Computed values

We ran r²SCAN+rVV10 on Ba5In4Bi5 (P4nc) and found that its calculated band gap with SOC is 0.00 eV. Experimentally, it has a band gap of 0 eV (a metal, no gap).